Computed values

Formula; Space group; Case; Method; Remark; Result; experiment
Au2AgCu2Ga2; C2/m; -; HSE; -; computed energy gap 0.00 eV; -
alpha-SnS; -; +1.6% equibiaxial strain in (001), other strain components zero; HSE; -; computed E_g^dir 1.946 eV; unstrained SnS (orthorhombic, Pnma): smallest direct gap 1.3 eV (approximate)
In4Sb3Se; Pmm2; -; r²SCAN; -; formation energy per atom -0.15 eV/atom; -
4H-SnS2; P63mc; [11-20] axis strained uniaxially by -1%; r²SCAN; -; median ħω of optical transitions 6.003 eV; -
Pt4NiCu5; P4/mmm; (001) in-plane biaxial strain of +2%; r²SCAN; -; perpendicular strain ε_⊥ along the (001) normal -3.523 %; -
MnZn3Te2Se2; Cmm2; -; GGA-PBEsol; not the ground state; computed energy gap 0.74 eV; -
RuWMoO8; Cm; -; GGA-PBEsol; -; "lattice parameter a 20.20 Å; lattice constant b 3.825 Å; c-axis length 3.750 Å; density 5.831 g cm⁻³; average nearest-neighbor distance 1.851 Å; β angle of the conventional unit cell 90.04 deg"; -
Ta6WMo; Pmmm; -; PBEsol+DMFT; -; "largest screened d-shell local moment in the paramagnetic phase 0.093 μ_B; max. d-shell μ_inst 1.723 μ_B; effective mass enhancement 1.015"; -
Ca4Cu8PbGeAs6; I-42m; -; HSE03; -; volume per atom 18.5 Å3/atom; -
Al2B4NAs5; Cm; -; r2SCAN0; -; computed energy gap 1.47 eV; -
AgAuB2S4; I-4; -; vdW-DF-cx; -; directional harmonic mean hole mass ⟨1/m_h*⟩⁻¹ 0.743 m_e; -
In6WO12; R-3; (10-10) in-plane biaxial strain of +2.4%; r²SCAN; -; "strain energy per atom 10.19 meV atom⁻¹; average in-plane stress (σ_xx + σ_yy)/2 (tensile > 0) 5.448 GPa"; -
TlGaF6; R-3; (0001) in-plane biaxial strain of +3%; GLLB-SC; -; computed energy gap 5.65 eV; -
W2V2STe7; P3m1; (0001) in-plane biaxial strain of -2%; r2SCAN+rVV10; -; computed energy gap 0.00 eV; -
CsIF2; P63/mmc; -; BEEF-vdW; without LO-TO splitting; highest-frequency Γ mode without LO–TO splitting 427 1/cm; -
VPtS4; P-3m1; -; DFT-LDA; doubtful: it includes the strain energy of another functional's geometry; formation energy per atom -0.70 eV/atom; -
In3GaPAs3; Cm; -; evGW@r2SCAN; -; computed E_g^dir 0.676 eV; -
MnNi3Co; I4mm; -; GGA-PBEsol; -; "electronic density of states near the Fermi level (within about 0.2 eV) 1.317 states/eV per atom; spin polarisation in the vicinity of the Fermi level -47.36 %; largest on-site spin moment 3.188 μ_B"; -
Ta3NiGe2Si2; Pmm2; -; r2SCAN-L; -; electronic density of states near the Fermi level (within about 0.2 eV) 0.378 states/eV per atom; -
LiNbPt2; P4/mmm; +2% biaxial strain in the (001) plane, other dimensions held; HSE; -; "electronic density of states near the Fermi level (within about 0.2 eV) 0.439 states/eV per atom; average band velocity magnitude at E_F 7.611 10⁵ m/s"; -
C4HN5; P21/c; (010) in-plane biaxial strain of +2.4%; PET-MAD-S 1.6+D3(BJ) (machine-learned potential); -; volume per atom 12.9 Å3/atom; unstrained C4HN5 (P21/c): volume 12.52 Å³/atom (110 K, diffraction)
ScFeSi; Pnma; -; WC; -; electronic density of states near the Fermi level (within about 0.4 eV) 1.017 states/eV per atom; -
Pb3HgSe2Te2; Amm2; -; PET-OMat-S (machine-learned potential); -; bulk modulus K 29 GPa; -
Mn2Co3GaS8; R-3m; -; GGA-PBEsol; not the ground state; bulk modulus K 83 GPa; -